[r²SCAN] monoclinic CsCuGeF6 (C2): V/N = 18 Å³/atom
[r²SCAN] GdFe5P3 (Pnma): V/N = 13 Å³/atom
[r²SCAN] tetragonal Ti2MnIr2AgAl2 (P-4m2): V/N = 14 Å³/atom
[r²SCAN] hexagonal MnFe3 (P-6m2): V/N = 13 Å³/atom
[r²SCAN] La6Rh3Pd (P21/m): V/N = 29 Å³/atom
[r2SCAN+U] tetragonal Cs4PuO5 (I4): V/N = 24 Å³/atom
[r²SCAN] tetragonal Hf4PdGa (I422): V/N = 20 Å³/atom
[r²SCAN] NaCaBiF6 (P3): V/N = 13 Å³/atom
[r2SCAN+rVV10] HgC2NH8Br3 (P21/m): V/N = 14 Å³/atom
[r²SCAN] orthorhombic Hf2AlB2 (Cmmm): V/N = 13 Å³/atom
[r²SCAN] trigonal BaCaAu2Al2 (P-3m1): V/N = 25 Å³/atom
[r²SCAN] tetragonal Sc5PtGa4 (P4/mmm): V/N = 18 Å³/atom
[r²SCAN] monoclinic Na5YbTaP4 (Cc): V/N = 24 Å³/atom
[r²SCAN] cubic Ta6IrSb (Pm-3): V/N = 18 Å³/atom
[r²SCAN] Ta4Nb4Tc (I4/mmm): V/N = 17 Å³/atom
[r²SCAN] rhombohedral Y4RhIr2 (R-3m): V/N = 22 Å³/atom
[r2SCAN+U] triclinic Li3Ni2Co2O8 (P-1): V/N = 9 Å³/atom
[r²SCAN] hexagonal LaNi3Ir2 (P6/mmm): V/N = 15 Å³/atom
[r2SCAN+U] orthorhombic ZnAlMoO4 (Cmcm): V/N = 11 Å³/atom
[r2SCAN+rVV10] monoclinic Ba6Pd2I3Cl (C2/m): V/N = 39 Å³/atom
[r²SCAN] RbSb(SO4)F2 (Pna21): V/N = 16 Å³/atom; vs lab value: volume 15.97 Å³/atom (diffraction)
[r²SCAN] Pd2AgSn (Fm-3m): V/N = 17 Å³/atom
[r²SCAN] orthorhombic CuMnAsS4 (Imma): V/N = 18 Å³/atom
[r2SCAN+U+rVV10] monoclinic Fe2PtCl8 (C2/m): V/N = 26 Å³/atom
[r2SCAN+U] tetragonal Sr2LaFe2O7 (I4/mmm): V/N = 13 Å³/atom
[r²SCAN] monoclinic Sc8RuAg2 (C2/m): V/N = 21 Å³/atom
[r²SCAN] tetragonal Ba2AgAu7 (P-4m2): V/N = 24 Å³/atom
[r²SCAN] orthorhombic Rh5Pt3 (Cmmm): V/N = 14 Å³/atom
[r²SCAN] orthorhombic NiIrCu (Cmcm): V/N = 12 Å³/atom
[r²SCAN] hexagonal Y4C2SeS (P-6m2): V/N = 20 Å³/atom
[r²SCAN] trigonal SrMnPtO6 (P312): V/N = 13 Å³/atom
[r²SCAN] monoclinic Ca2AlOsO6 (P21/c): V/N = 11 Å³/atom